Simulation summary

MgSrGe4 (P6/mmm) by PBEsol (remark: doubtful) => N(E) within ~0.2 eV of EF 0.394 states/eV per atom
NbZr2CrN4 (I-4m2), nonmagnetic calculation by RPA@PBEsol (remark: doubtful: it includes the strain energy of another functional's geometry) => ΔE vs. ferromagnetic start 347.0 meV per Cr atom
ZnCa2SO6 (R-3) by MACE-MPA-0 (machine-learned potential) => lowest zone-center optical phonon frequency (negative if imaginary) 76.25 1/cm
Sr3AsClBr2 (P4/mmm) by PBEsol => electron band mass 0.37 m₀
Ga4Y5 (C2/m) by r2SCAN => average distance from the Y site to its first coordination shell 3.329 Å
Sr3Ga3Si2SbO14 (P321) by r2SCAN => electron band mass 0.44 m₀
Au8Zn2Mg (C2/m) by PBEsol (remark: without LO-TO splitting) => top zone-centre optical mode 255 1/cm
C15 Os2La by r2SCAN => N(E) within ~0.2 eV of EF 1.178 states/eV per atom, C11 177.0 GPa, C12 199.1 GPa, C44 6.06 GPa
Al3PtTi2 (Cmmm) by TM (remark: doubtful: it includes the strain energy of another functional's geometry) => formation energy per atom -0.65 eV atom⁻¹
ReTa2S2Se4 (P3m1) by r2SCAN (remark: doubtful: it includes the strain energy of another functional's geometry) => formation energy per atom -0.70 eV atom⁻¹
Kr (P6_3/mmc) by r2SCAN => electron band mass 0.53 m₀ [experimental value: Kr (solid, Fm-3m): electron mass = 0.5 m_e (from Wannier series of methyl iodide impurity, impurity absorption spectra)]
Ir9CrSc2 (P4/mmm) by PET-OMat-S (machine-learned potential) => mean atomic volume 14.8 Å³/atom
Mg2SSe (P4/mmm) by PBEsol => mean atomic volume 18.8 Å³/atom
Nb6MnMg (Pm-3) by PBEsol (remark: doubtful) => N(E) within ~0.2 eV of EF 0.740 states/eV per atom
CrNi12Sn3 (P4/mmm) by optPBE-vdW => magnetic moment per atom 0.09 μB per atom
CaB2O4 (I4/m) by mTASK => direction-averaged hole mass mh (harmonic mean) 1.940 m₀
Al2ScLaO6 (Imm2), biaxially strained by +1.6% in the (001) plane, cell otherwise fixed by r2SCAN => direction-averaged hole mass mh (harmonic mean) 1.186 m₀, strain-induced change in total energy 6.930 meV atom⁻¹, mean in-plane stress σ∥ (positive = tensile) 6.955 GPa
V2NiCoSb4 (P-3m1) by r2SCAN => N(E) within ~0.2 eV of EF 0.733 states/eV per atom
La3Si2C2 (I4/mmm) by mBEEF => mean atomic volume 21.3 Å³/atom
MgMn2SSe2 (Imm2) by MACE-MPA-0 (machine-learned potential) (remark: not the ground state) => formation energy per atom -0.74 eV atom⁻¹
Ni4Ru5Nb3 (Pmmm) by LDA => N(E) within ~0.4 eV of EF 0.861 states/eV per atom
Sb2AsTe (C2/m) by HSE06 => N(E) within ~0.4 eV of EF 0.506 states/eV per atom
Bi2PtCs2 (Cmcm) by r2SCAN => mean atomic volume 42.0 Å³/atom
C6H14Fe2N4O4S2 (P-1) by LDA+U (remark: doubtful) => direction-averaged hole mass mh (harmonic mean) 4.870 m₀
Pt3MnLa2As4 (P-4m2), magnetic ordering: ferromagnetic by SCAN+rVV10 => N(E) within ~0.4 eV of EF 0.356 states/eV per atom, spin polarization around the Fermi energy -17.05 %, largest on-site spin moment 3.910 Bohr magnetons
Co2Al5 (P63/mmc), +1.6% biaxial strain in the (11-20) plane by SevenNet-0 (machine-learned potential) => mean atomic volume 14.0 Å³/atom [experimental value: unstrained Co2Al5 (P63/mmc): volume = 13.67 Å³/atom (diffraction)]
Cs8SeSTe2 (P2/m) by PET-OMat-S (machine-learned potential) => mean atomic volume 54.8 Å³/atom
NaBi2TaO6 (R3), R3 order with 29% unlike pairs by MACE-MPA-0 (machine-learned potential) => energy measured from that of the R3 ordering with an unlike-pair fraction of 100% 28.41 meV atom⁻¹
W (Fd-3m), ε_biax = +2.25% in the (001) plane by WC => N(E) within ~0.2 eV of EF 1.229 states/eV per atom
Sr2CuFeO3Se (P4/nmm) by SOGGA => mean atomic volume 14.8 Å³/atom
wurtzite InP, ε_biax = -1.6% in the (10-10) plane by HSE06 => cell parameter along the c axis 6.722 Å, theoretical density 4.815 g/cm3, average distance from each atom to its closest neighbor 2.534 Å, shortest bond length from P to its first coordination sphere 2.534 Å, longest P–neighbour distance in the first coordination sphere 2.546 Å, strain perpendicular to the (10-10) plane 1.179 % [experimental value: InP (P63mc): a = 4.142, c = 6.801 Å (nanostructure, X-ray diffraction); unstrained InP (F-43m): density = 4.79 g/cm³ (theoretical density)]
HgSr2PAs (Cmc2_1) by HSE06 => theoretical direct gap Eg,dir 0.907 eV